Compound & Space group & experiment & Method & Remark & Mean atomic volume [Å³/atom] \\
\hline
AlBr3 & P21/c & volume = 34.16 Å³/atom (293 K, diffraction) & optB88-vdW & - & 32.3 \\
kesterite-type ZnCu₂GeSe₄ & - & ZnCu2GeSe4 (I-42m): volume = 21.73 Å³/atom (diffraction) & rev-vdW-DF2 & - & 22.2 \\
perovskite ScLaO₃ & - & volume = 13.31 Å³/atom (diffraction) & optB86b-vdW & - & 13.3 \\
FeAl2O4 & Fd-3m & volume = 9.69 Å³/atom (diffraction) & PBE+D3 & D3 may have made this false & 9.7 \\
CaNb2O6 & Pbcn & volume = 12.41 Å³/atom (diffraction) & B3LYP & - & 13.0 \\
Sr₂V₃O₁₈Se₅ & Pnma, no. 62 & volume = 14.57 Å³/atom (293 K, diffraction) & HSE06+D3 & - & 14.0 \\
Sn₂ZnK₂Se₆ & P4/ncc, no. 130 & volume = 29.55 Å³/atom (293 K, diffraction) & B3LYP & - & 34.3 \\
NdFeO3 & Pnma & volume = 11.82 Å³/atom (293 K, diffraction) & optB86b-vdW & - & 11.8 \\
witherite (BaCO3) & Pnma & volume = 15.23 Å³/atom (diffraction) & PBE0 & - & 15.4 \\
EuO & Fm-3m, no. 225 & volume = 17.01 Å³/atom (diffraction) & vdW-DF3-opt2 & - & 15.7 \\
TeCl₄ & C2/c, no. 15 & volume = 29.59 Å³/atom (173 K, diffraction) & r²SCAN+rVV10 & - & 29.2 \\
Cs2NaBiCl6 & Fm-3m & volume = 31.87 Å³/atom (298 K, diffraction) & r²SCAN+D3 & - & 31.4 \\
rock-salt TaC & Fm-3m & volume = 11.04 Å³/atom (diffraction) & vdW-DF3-opt2 & - & 11.1 \\
alpha-NaVO3 & C2/c & NaVO3 (Cc): volume = 13.74 Å³/atom (diffraction) & DFT (r2SCAN) & - & 13.8 \\
CeWO4Cl & Pc & volume = 15.78 Å³/atom (298 K, diffraction) & B3LYP & - & 16.6 \\
Ag2MoI4O14 & C2/c & volume = 14.80 Å³/atom (293 K, diffraction) & hybrid DFT (HSE06) & - & 15.3 \\